## BiF5 (bismuth fluoride) (space group I4/m, tetragonal)
PET-OMat-S+D3(BJ) (machine-learned potential) results
isotropic shear modulus μ (Hill approximation): 17.81 GPa
VRH Young's modulus: 42.57 GPa
C11: 22.30 GPa
C12: 9.24 GPa
C13: 3.37 GPa
C33: 207.1 GPa

## Hg3SSe2 (space group P-3m1, trigonal), using the Cd3SSe2 cell parameters
r2SCAN results
calculated bandgap energy: 0.00 eV

## CdSnO2 (cadmium tin oxide) (space group P4/nmm, tetragonal), at 2 GPa
LDA results
calculated bandgap energy: 1.06 eV

## LaNi12Zn intermetallic (space group Fm-3c, cubic)
PBE results
cell volume per atom: 12.8 Å^3/atom

## GaVTe4 (space group P-6m2), on the lattice of AlVTe4
vdW-DF-cx results
magnetization M: 0.13 Bohr magnetons per atom

## NiAl2 intermetallic (space group P2_1/m, monoclinic)
revPBE results
electronic density of states near the Fermi level (within about 0.2 eV): 0.473 states/eV per atom

## 27R-SiC, -2.4% strain applied along the [1-100] axis
PBEsol results
unit-cell edge length a: 3.029 Å
length of lattice vector c: 68.16 Å
D_calc: 3.270 g cm⁻³
average nearest-neighbor distance ⟨dNN⟩: 1.863 Å
minimum first-shell distance around Si: 1.863 Å
longest Si–neighbour distance in the first coordination sphere: 1.892 Å
measured: unstrained SiC (27R, R3m): a = 3.073, c = 67.86 Å, density 3.21 g/cm³

## TiSi (titanium silicide) (space group Cmmm, orthorhombic), at 5 GPa
r2SCAN results
cell volume per atom: 13.9 Å^3/atom

## H4MnO2Br2 (space group C2/m, monoclinic), +3% axial strain along [010] at fixed cross-section
r2SCAN results
remark: not the ground state
average nearest-neighbor distance ⟨dNN⟩: 1.430 Å
minimum first-shell distance around O: 0.975 Å
longest O–neighbour distance in the first coordination sphere: 0.975 Å

## AlAs (aluminum arsenide) (space group F-43m, cubic), using the AlP cell parameters
PW91 results
calculated bandgap energy: 1.40 eV
measured: unstrained AlAs (F-43m): band gap 2.16 eV

## In4AlAs2Sb3 (space group Cm, monoclinic)
PBE+D3(BJ) results
cell volume per atom: 31.4 Å^3/atom

## CsMnP (cesium manganese phosphide) (space group P4/nmm, tetragonal), spins antiparallel between neighbouring (001) planes
LDA results
remark: doubtful: it includes the strain energy of another functional's geometry
total energy relative to the ferromagnetically initialized calculation: -1.38 meV per Mn atom

## LiSbS2 (space group P4/mmm, tetragonal)
PET-MAD-S 1.6 (machine-learned potential) results
ΔE relative to R3m: -68.57 meV per atom

## LaGa3Te4 (lanthanum gallium telluride) (space group I422, tetragonal)
r2SCAN results
D_calc: 6.299 g cm⁻³
average nearest-neighbor distance ⟨dNN⟩: 2.916 Å
unit-cell edge length a: 8.082 Å
length of lattice vector c: 6.930 Å
mean distance d_avg of the 14 nearest atoms from the La site: 3.603 Å

## PbAl2HfO6 (lead aluminum hafnium oxide) (space group P4/mmm, tetragonal), using the BaAl2HfO6 cell parameters
LAK results
reciprocal of the direction-averaged inverse hole effective mass: 2.163 m_0

## CuCo2 intermetallic (space group P-6m2, hexagonal)
PBE results
magnetization M: 1.09 Bohr magnetons per atom

## Ta2NbMoP4 (tantalum niobium molybdenum phosphide) (space group P3m1, trigonal), +4.5% isotropic strain within the (0001) plane
TPSS results
electronic density of states near the Fermi level (within about 0.2 eV): 0.279 states/eV per atom

## zincblende GaP (space group F-43m, cubic)
r2SCAN results
cell volume per atom: 20.2 Å^3/atom
measured: volume 20.24 Å³/atom (diffraction)

## FeCo2Pt (space group Fm-3m)
PET-OMat-S (machine-learned potential) results
remark: doubtful: the cell is unstable against strain in DFT
C11: 152.2 GPa
C12: 195.0 GPa
C44: 85.81 GPa

## ordered Sc0.5Al0.5N (space group P4/mmm, tetragonal)
PBE results
cell volume per atom: 10.2 Å^3/atom

## WMo3O12 (space group Pm)
HSE06@PBE results
calculated smallest direct gap: 3.940 eV

## NbW3 intermetallic (space group P2/m, monoclinic)
PBEsol results
D_calc: 16.66 g cm⁻³
average nearest-neighbor distance ⟨dNN⟩: 2.746 Å
unit-cell edge length a: 2.752 Å
unit cell dimension b: 4.495 Å
length of lattice vector c: 5.276 Å
β (conventional cell): 100.1 degrees

## GaIn2P2As (space group P3m1)
PBE results
enthalpy of formation: -0.29 eV per atom

## TaAl intermetallic (space group Cmmm, orthorhombic)
PBE results
polycrystalline transverse sound velocity: 2.501 km s⁻¹
Debye temperature from elastic constants: 325.4 K

## ordered Hf0.5Zr0.5Se2 (space group P-3m1, trigonal)
PBE+D3(BJ) results
enthalpy of formation: -1.34 eV per atom

## hexagonal Gd2O3 (space group P-3m1, trigonal), -1% isotropic strain within the (0001) plane
rigid-ion Morse (force field) results
cell volume per atom: 14.8 Å^3/atom
measured: unstrained Gd2O3 (Ia-3): volume 15.70 Å³/atom (diffraction)

## fcc LaH3, +1% axial strain along [110] at fixed cross-section
PBE results
calculated bandgap energy: 0.00 eV
measured: unstrained LaH3 (Fm-3m): optical gap 1.87 eV

## MgGeO3 (space group C2/m, monoclinic)
HSE06@PBE results
calculated bandgap energy: 4.47 eV
measured: MgGeO3 (Pbca): optical gap 5.68 eV (polycrystal, 295 K, diffuse reflectance)

## Zn4SeTe3 (space group P3m1)
SevenNet-l3i5 (machine-learned potential) results
cell volume per atom: 28.2 Å^3/atom

## SnSi5C6 (space group P3m1)
MACE-MPA-0+D3(BJ) (machine-learned potential) results
remark: without LO-TO splitting
maximum zone-center phonon frequency (no LO-TO splitting): 863 cm^-1

## CuPt-ordered GaP0.5As0.5, (11-20) plane strained biaxially by +1.5%, remaining dimensions unchanged
PET-OMat-S (machine-learned potential) results
strain energy per atom: 5.080 meV per atom
mean biaxial stress (tension positive): 2.336 GPa

## MoReTe4 (space group Cm)
PBE+D3(BJ) results
cell volume per atom: 24.5 Å^3/atom